## AlIr in R-3m, (11-20) surface, 4.2 Å film
LDA results
calculated band gap: 0.0 eV

## CdPbSeTe in P3m1, (11-20) surface, 4.6 Å film
GGA-PBEsol results
ionization potential: 5.2 eV

## GaAlO3 in R32
GGA-PBE results
lattice constant a: 4.941 Å
lattice constant c: 13.37 Å
density: 5.101 g/cm³
mean distance to the nearest neighbour: 1.914 Å
mean distance from Ga to its 6 nearest neighbours: 2.023 Å

## Lu2HgS4 in Fd-3m
GGA-PBEsol results
volume: 24 Å³ per atom

## W3MoS8 in P-6m2, V(S)[0] (site 2 of 4), 48-atom host supercell
GFN1-xTB (tight binding) results
calculated widest gap near the Fermi level: 0.203 eV
calculated gap between filled and empty levels: 0.203 eV
observed: Mo0.25W0.75S2 (alloy, P63/mmc): band gap = 2.27 eV (1 layer, 300 K, scanning tunnelling spectroscopy)

## ε-InSe, 2D sheet, 2-layer stack
PBE+D3(BJ) results
mean distance to the nearest neighbour: 2.656 Å
height between the outermost atoms: 13.70 Å
mean spacing of the layers: 8.326 Å

## Mg6Zn5In in Imm2
r²SCAN results
energy of formation: 0.0 eV per atom

## TiTaSi2(010) in Immm, 9.1-Å-thick slab
LDA results
remark: doubtful: it includes the strain energy of another functional's geometry
surface energy: 1.7 J/m²